According to r2SCAN, Zn$_3$TeS$_2$ [Cc, No. 9] has a shear modulus μ of 32 GPa and a modulus of elasticity of 82 GPa.

At the r2SCAN level, Ti$_3$Al$_5$ [P4/mmm, No. 123] (remark: the magnetic order is undecided) shows a net spin moment of 0.00 μB/atom.

At the r²SCAN+rVV10 level, IrAsTe [P2$_1$3, No. 198] shows a mass density of 11.09 g/cm^3, an E$_{compound}$ − E$_{competing}$ phases of -64 meV/atom and a cohesive energy of 4.87 eV atom⁻¹. As measured, IrAsTe (pyrite type, Pa-3) has a density of 11.19 g/cm³ (298 K, X-ray density).

At the HSE06 level, FeNbO$_4$ [C2/m, No. 12] shows a calculated E$_g$^dir of 3.83 eV. Experiment gives FeNbO4 (alloy, Pbcn) a band gap of 2.08 eV (photoelectrochemical spectral response).

At the r2SCAN level, HfZr2N4 [Pnma] shows a calculated band gap E$_g$ of 0.38 eV.

According to r2SCAN, Mg16Co15Ge16As [I-42m] has a mass density of 5.59 g/cm^3, an E$_{compound}$ − E$_{competing}$ phases of 58 meV/atom, a cohesive energy of 3.58 eV atom⁻¹ and a density of states at the Fermi energy of 0.39 per eV per atom.

According to rev-vdW-DF2, Ca$_4$S$_3$ [R-3m, No. 166] has a mass density of 2.39 g/cm^3, an E$_{compound}$ − E$_{competing}$ phases of 42 meV/atom and a density of states at the Fermi energy of 0.24 per eV per atom.

At the r²SCAN+rVV10 level, Ag$_8$Cd$_3$Sn$_4$WSe$_{12}$S$_4$ [Cm, No. 8] shows a cell volume per atom of 26.6 Å³/atom.

According to r2SCAN, WRu$_3$ [P-6m2, No. 187] has a shear modulus μ of 145 GPa and a modulus of elasticity of 379 GPa.

According to r2SCAN, LaMn$_2$Ge$_2$(112) surface [I4/mmm, No. 139] has a work function of 3.96 eV.

At the r2SCAN level, orthorhombic In$_2$Mo$_3$O$_{12}$ shows a surface oxygen vacancy formation energy of 4.06 eV.

According to r²SCAN, against HSE06's band edges, interstitial H in zinc-blende InSb [F-43m] has a formation energy of H_i⁺ at the VBM of 1.34 eV.

At the r2SCAN level, Fe3Ni12Ge [P4/mmm] shows a formation energy per atom of -0.15 eV atom⁻¹.

At the r²SCAN+U+rVV10 level, NbMo$_2$O$_6$(110) surface [P4$_2$nm, No. 102] shows an E$_{surf}$ of 1.18 J/m^2.

At the r2SCAN level, the (211) surface of BaPd2P4 [I4/mmm] shows a r2SCAN molecular adsorption energy of H$_2$S of -0.48 eV.

According to r²SCAN+rVV10, cubic Ti$_2$C(111) surface has an E$_{surf}$ of 2.65 J/m^2.